Computed values

compound; symmetry; system; method; computed minimum direct energy gap [eV]; experiment
SSeSn2; -; 2D slab; rev-vdW-DF2; 1.097; -
HgI4Na2; I-4, no. 82; -; r2SCAN meta-GGA; 2.649; -
2H-silicon carbide; P63mc, no. 186; started as wurtzite; HSE06@PBE; 5.054; SiC (3C, F-43m): smallest direct gap 5.8 eV (X5v-X1c critical point transition, assigned with band calculation, reflectivity)
rock-salt SrTe; Fm-3m; -; DFT (PBEsol); 2.317; smallest direct gap 3.6 eV (optical spectroscopy)
N6Sc5Y; C2/m, no. 12; -; HSE06 hybrid DFT; 1.296; -
Ga4SSe3; P3m1, no. 156; -; PBE+D3(BJ); 0.909; -
Sc2O3; R-3c; -1% uniaxial strain along [1-100]; HSE03; 5.938; unstrained Sc2O3 (bixbyite, Ia-3): band gap 6.3 eV
AsGa2P; P-4m2, no. 115; -; HSE06 hybrid DFT; 1.703; GaP0.5As0.5 (alloy, F-43m): smallest direct gap 2.04 eV (polycrystal, 1e+17 carriers per cm³, 300 K, electroreflectance)
Ag4ClI3; P3m1; +4.5% shear strain between [1-100] and [0001]; GFN1-xTB (tight binding); 1.585; -
O3ScY; R-3c, no. 167; -; PW91; 3.423; -
MoS2Se2W; -; 2D slab, +0.75% biaxial strain in its plane; HSE06@PBE; 2.062; -
SSeSn; P3m1, no. 156; -1.2% biaxial strain in the (0001) plane; PBE0@PBE; 2.165; -
Al3P2As; P3m1; on the lattice of Ga3P2As; GW (G0W0 from PBE); 3.204; -
ZB gallium arsenide; -; -2% biaxial strain in the (110) plane; DFT (PBE); 0.578; unstrained GaAs (cubic, F-43m): band gap 1.4 eV (298 K)
Cd2Cl6Zn; P-3m1, no. 164; -; PBE+D4; 3.683; -
YAlO3; R32; -; DFT (PBE); 4.252; -